Computed values

Task: estimate the LAK result for In3GaP4 in R3m (-2.4% biaxial strain in the (0001) plane).
Answer: calculated bandgap energy 1.57 eV
Experimentally, In0.75Ga0.25P (P63mc) has a band gap of 1.6 eV (nanostructure, 10 K, photoluminescence assigned to band-to-band emission).

Task: estimate the WC result for a two-dimensional structure of Sb2 Se1 Te2 (remark: without LO-TO splitting).
Answer: ω$_{max}$(Γ) 187 cm⁻¹